We ran SevenNet-0 (machine-learned potential) on Sb<sub>2</sub>POCl (space group P4/nmm, No. 129) and found that its ΔE<sub>f</sub> is -0.7 eV atom⁻¹.
When TiSn<sub>3</sub>O<sub>8</sub> (space group P3m1, No. 156) is calculated with MS2 (remark: doubtful: it includes the strain energy of another functional's geometry), the ΔE<sub>f</sub> is -1.7 eV atom⁻¹.
We ran PET-OMat-S (machine-learned potential) on SnGe<sub>7</sub>Si<sub>2</sub> (space group R3m, No. 160) and found that its ΔE<sub>f</sub> is 0.1 eV atom⁻¹.
We ran SevenNet-l3i5 (machine-learned potential) on TiCo<sub>5</sub>In<sub>2</sub>N<sub>2</sub> (space group I4/mmm, No. 139) and found that its ΔE<sub>f</sub> is -0.2 eV atom⁻¹.
We ran PET-OMAD-S (machine-learned potential) on Sn<sub>2</sub>SSe<sub>3</sub> (space group P2/m, No. 10) (remark: doubtful: it includes the strain energy of another functional's geometry) and found that its ΔE<sub>f</sub> is -0.4 eV atom⁻¹.
We ran PET-MAD-S 1.6 (machine-learned potential) on W<sub>2</sub>MoGeSi<sub>5</sub> (space group Fmm2, No. 42) and found that its ΔE<sub>f</sub> is -0.3 eV atom⁻¹.
When Pb<sub>5</sub>S<sub>4</sub>Se (space group R-3m, No. 166) is calculated with GGA-PBEsol, the ΔE<sub>f</sub> is -0.6 eV atom⁻¹.
We ran LAK on Pb2TiVO6 (space group P4/mmm) (remark: doubtful: it includes the strain energy of another functional's geometry) and found that its ΔE<sub>f</sub> is -2.3 eV atom⁻¹.
When FePd3 (space group Pmmm) is calculated with MACE-MPA-0 (machine-learned potential), the ΔE<sub>f</sub> is -0.1 eV atom⁻¹. In experiments on FePd3 (Pm-3m), the formation enthalpy is -63.99 kJ/mol (high-temperature direct synthesis calorimetry).
We ran AM05 on Ge3Sn3N8 (space group P-6) (remark: doubtful: it includes the strain energy of another functional's geometry) and found that its ΔE<sub>f</sub> is 0.2 eV atom⁻¹.
We ran LDA on Al<sub>4</sub>In<sub>2</sub>Ga<sub>2</sub>Te<sub>3</sub>Se<sub>5</sub> (space group Pm, No. 6) (remark: doubtful: it includes the strain energy of another functional's geometry) and found that its ΔE<sub>f</sub> is -0.5 eV atom⁻¹.
When Sr<sub>2</sub>TiSnO<sub>6</sub> (space group Fm-3m, No. 225) is calculated with r²SCAN (remark: doubtful: it includes the strain energy of another functional's geometry), the ΔE<sub>f</sub> is -3.0 eV atom⁻¹.
We ran r²SCAN on zinc-blende CdS (space group F-43m) (remark: doubtful: it includes the strain energy of another functional's geometry) and found that its ΔE<sub>f</sub> is -0.8 eV atom⁻¹. In experiments on it, the formation enthalpy is -147.6 kJ/mol (powder, 298 K, oxide melt drop solution calorimetry).
We ran vdW-DF-cx on MnP-type nickel monosilicide (remark: doubtful: it includes the strain energy of another functional's geometry) and found that its ΔE<sub>f</sub> is -0.5 eV atom⁻¹. Experiment gives NiSi (Pnma) a formation enthalpy of -0.447 eV/atom.
When Ga<sub>4</sub>LuIn<sub>3</sub>O<sub>12</sub> (space group R3, No. 146) is calculated with r²SCAN (remark: doubtful: it includes the strain energy of another functional's geometry), the ΔE<sub>f</sub> is -2.1 eV atom⁻¹.
We ran SevenNet-l3i5 (machine-learned potential) on Sr3CaAl6O13 (space group R3m) and found that its ΔE<sub>f</sub> is -3.0 eV atom⁻¹.
We ran r²SCAN+D3(BJ) on Sb<sub>2</sub>Se<sub>2</sub>Te (space group R3m, No. 160) (remark: doubtful: it includes the strain energy of another functional's geometry) and found that its ΔE<sub>f</sub> is -0.2 eV atom⁻¹.
We ran GGA-PBEsol on D019 yttrium trialuminide and found that its ΔE<sub>f</sub> is -0.5 eV atom⁻¹. In experiments on YAl3 (P63/mmc), the formation enthalpy is -185.6 kJ/mol, or -0.4809 eV/atom (Calvet calorimetry).
When Nb<sub>3</sub>Al<sub>8</sub> (space group C2/m, No. 12) is calculated with PET-OMat-S (machine-learned potential), the ΔE<sub>f</sub> is -0.4 eV atom⁻¹.
When InBiTaSbO<sub>8</sub> (space group Cm, No. 8) is calculated with GGA-PBE, the ΔE<sub>f</sub> is -1.7 eV atom⁻¹.
When a sheet of Cd<sub>2</sub>AsI (space group P3m1, No. 156) (1-layer slab) is calculated with PET-OMAD-S+D3(BJ) (machine-learned potential), the ΔE<sub>f</sub> is -0.1 eV atom⁻¹.
When a sheet of nickel bromide (NiBr<sub>2</sub>) (space group R-3m, No. 166) (1-layer slab) is calculated with rVV10, the ΔE<sub>f</sub> is -0.6 eV atom⁻¹.
We ran BLYP on HfSiO4 (space group Cmmm) (remark: doubtful: it includes the strain energy of another functional's geometry) and found that its ΔE<sub>f</sub> is -3.0 eV atom⁻¹. In the lab, HfSiO4 (I41/amd) shows a formation enthalpy of -2050 kJ/mol (powder, 298 K, drop solution calorimetry).
When L10 PtNi (space group P4/mmm) is calculated with SevenNet-0 (machine-learned potential), the ΔE<sub>f</sub> is -0.1 eV atom⁻¹. In experiments on Pt0.5Ni0.5 (alloy, Fm-3m), the formation enthalpy is -9.264 kJ/mol (298 K, solid solution, from solid Pt and Ni).
When SnGe2SeTe2 (space group P3m1) is calculated with PET-OMat-S (machine-learned potential), the ΔE<sub>f</sub> is -0.2 eV atom⁻¹.
When Ge<sub>3</sub>Sn (space group P3m1, No. 156) is calculated with r²SCAN+SOC (remark: doubtful: it includes the strain energy of another functional's geometry), the ΔE<sub>f</sub> is 0.1 eV atom⁻¹.
We ran PBE+D3 on InGaAl2SiO8 (space group Cm) and found that its ΔE<sub>f</sub> is -2.4 eV atom⁻¹.
When Hf<sub>2</sub>Zr<sub>4</sub>Ni<sub>3</sub>Pt<sub>3</sub>Ge<sub>6</sub> (space group P-4m2, No. 115) is calculated with GGA-PBE (remark: doubtful: it includes the strain energy of another functional's geometry), the ΔE<sub>f</sub> is -0.9 eV atom⁻¹.
When CdHgZn<sub>2</sub>S<sub>4</sub> (space group P3m1, No. 156) is calculated with PET-OMat-S (machine-learned potential), the ΔE<sub>f</sub> is -0.6 eV atom⁻¹.
When Hf2ZrSe6 (space group C2/m) is calculated with vdW-DF-cx (remark: doubtful: it includes the strain energy of another functional's geometry), the ΔE<sub>f</sub> is -1.3 eV atom⁻¹.
When Sc4AlInN6 (space group C2/m) is calculated with GGA-PBE, the ΔE<sub>f</sub> is -1.3 eV atom⁻¹.
When Ga2AsSb (space group P3m1) is calculated with GGA-PBE, the ΔE<sub>f</sub> is -0.2 eV atom⁻¹.